Calculated properties

Task: estimate the WC result for Mg$_{4}$GeSiO$_{8}$ (P3m1) (+1.6% axial strain along [0001] at fixed cross-section).
Answer: calculated band gap 3.84 eV

Q: What does HSE06@PBE give for H$_{3}$AlSe$_{3}$ (P2$_{1}$2$_{1}$2$_{1}$)?
A: The calculated band gap is 2.44 eV.

Q: What does DFT-r2SCAN give for Ti$_{4}$W$_{3}$IrSi$_{8}$ (Pm) (+3% axial strain along [010] at fixed cross-section)?
A: The calculated band gap is 0.00 eV.

Task: estimate the HSE06@PBE result for ordered Mg$_{0.75}$Zn$_{0.25}$O (P4/mmm) (-4.5% axial strain along [001] at fixed cross-section).
Answer: calculated band gap 5.33 eV

Q: What does DFT-PBEsol give for CsCl-type LiAu (Pm-3m) (+4.5% shear strain between [001] and [110])?
A: The calculated band gap is 0.00 eV.

Q: What does HSE06@PBE give for a 2D sheet of ordered W$_{0.5}$Mo$_{0.5}$Se$_{2}$?
A: The calculated band gap is 2.00 eV.

Task: estimate the DFT (LDA) result for Fe$_{5}$Co$_{6}$Pt (Pmmm) (+3.6% shear, axes [100] and [001]).
Answer: calculated band gap 0.00 eV

Q: What does GW (G0W0@LDA) give for Mo2Se3Te (P3m1)?
A: The calculated band gap is 0.90 eV.
In the lab, Mo2Se3Te (alloy, P63/mmc) shows an optical gap of 1.42 eV (1 layer, photoluminescence peak).

Task: estimate the r²SCAN0 result for Sn$_{3}$TiS$_{4}$Se$_{4}$ (P3m1).
Answer: calculated band gap 1.87 eV

Task: estimate the DFT-PBEsol result for Rb2TlSbCl6 (Fm-3m).
Answer: calculated band gap 1.16 eV

Q: What does HSE06@PBE give for RbKCa$_{2}$F$_{6}$ (Fm$\bar{3}$m)?
A: The calculated band gap is 8.56 eV.

Task: estimate the PBE+D3(BJ) result for Sn$_{3}$S$_{4}$Se$_{2}$ (P3m1) (under biaxial strain of +3.6% in the (0001) plane, other dimensions fixed).
Answer: calculated band gap 0.70 eV

Task: estimate the r²SCAN+rVV10 result for Ba$_{2}$AlTaO$_{6}$ (P4/mmm).
Answer: calculated band gap 1.21 eV

Q: What does GW (G0W0@LDA) give for half-Heusler NbFeBi (F-43m)?
A: The calculated band gap is 0.29 eV.

Task: estimate the optB88-vdW result for Au$_{2}$In (P6$_{3}$/mmc) (at 2.5 gigapascals).
Answer: calculated band gap 0.00 eV

Q: What does HSE06@PBE give for GaAl$_{3}$B$_{2}$N$_{6}$ (P3m1)?
A: The calculated band gap is 4.89 eV.